- ScAu₂Sn in P4/mmm, No. 123: DFT-PBEsol direction-averaged ρλ 9.511 10⁻¹⁶ Ω m², in-plane ρ_0 × λ (⊥ c) 12.84 10⁻¹⁶ Ω m², c-axis resistivity–mean free path product 6.261 10⁻¹⁶ Ω m², Poisson's ratio from the Hill-averaged bulk and shear moduli 0.362, longitudinal wave velocity of the polycrystalline aggregate 3.632 km s⁻¹, isotropic aggregate V_S 1.690 km s⁻¹
- Ti₂LiSb₃ in P4̄m2, No. 115: PET-OMAD-S (machine-learned potential) lowest zone-centre optic mode frequency (negative when imaginary) 74.52 cm⁻¹
- 27R-silicon carbide, -3% uniaxial deformation along [11̄00]: non-SCC DFTB (tight binding) E_strain 14.16 meV atom⁻¹, uniaxial stress (tension positive) -14.66 GPa
- SrOs2O6 in P-31m: DFT (r2SCAN) E_f -1.57 eV atom⁻¹
- Cd3Sb2 in P-3m1: DFT (r2SCAN) average volume per atom 27.4 Å³/atom
- Ca₃Ga₂As₄ in C2/c, No. 15: hybrid DFT (HSE06) a-axis length 13.01 Å, b-axis length 10.18 Å, unit-cell parameter c 6.647 Å, ρ_calc 4.224 g cm⁻³, avg. NN distance r_NN 2.619 Å, lattice parameter β (conventional cell) 91.44 deg
- SrAuCuGe₂ in I4̄m2, No. 119, +1.5% biaxial strain parallel to (001): DFT-PBEsol (remark: without LO-TO splitting) highest phonon wavenumber at q = 0 (without LO–TO splitting) 214 cm⁻¹
- FeTaF6 in Fm-3m, +2% uniaxial strain along [001]: DFT-PBEsol density of electronic states g(E) within roughly 0.2 eV on either side of the Fermi level 0.603 states/eV per atom, DOS spin polarization near E_F -100 %, largest local spin magnetic moment μ_spin 3.267 Bohr magnetons, E_strain 2.342 meV atom⁻¹, uniaxial stress (tension positive) 2.168 GPa
- TiSiC₂ in R3m, No. 160, at a pressure of 3 GPa: DFT-PBEsol (remark: without LO-TO splitting) highest phonon wavenumber at q = 0 (without LO–TO splitting) 768 cm⁻¹
- YScAs₂ in R3̄m, No. 166: PET-OMAD-S (machine-learned potential) (remark: without LO-TO splitting) highest phonon wavenumber at q = 0 (without LO–TO splitting) 265 cm⁻¹
- monoclinic HfO2 in P21/c, at 6 GPa: RS-DDH calculated VBM–CBM gap 6.30 eV; vs measured: HfO2 (P21/c) at ambient pressure: band gap = 5.9 eV
- Ca₄CoCuAg₂N₂ in I4/mmm, No. 139: BEEF-vdW average volume per atom 19.4 Å³/atom
- SnCSi in Imm2, No. 44, +2.4% biaxial strain parallel to (001): CHGNet 0.3.0 (machine-learned potential) E_strain 5.839 meV atom⁻¹, average in-plane normal stress (+ tensile, − compressive) 2.329 GPa
- In₂B₂AsP₃ in P3m1, No. 156: hybrid DFT (HSE06) lowest zone-centre optic mode frequency (negative when imaginary) -29.98 cm⁻¹
- Mg₃Hg₃Se₄Te₂ in P3m1, No. 156: DFT-PBEsol E_f -0.63 eV atom⁻¹
- HfZr₂S₃Te₃ in Cm, No. 8: r²SCAN+D3(BJ) a-axis length 19.72 Å, b-axis length 3.790 Å, unit-cell parameter c 6.537 Å, ρ_calc 5.735 g cm⁻³, avg. NN distance r_NN 2.647 Å, lattice parameter β (conventional cell) 95.53 deg